Computed values

Compound; Symmetry; Functional; V/N [Å^3/atom]; measured
Sn2S3; R-3m; SCAN+rVV10; 23.3; Sn2S3 (Pnma): volume = 23.34 Å³/atom (diffraction)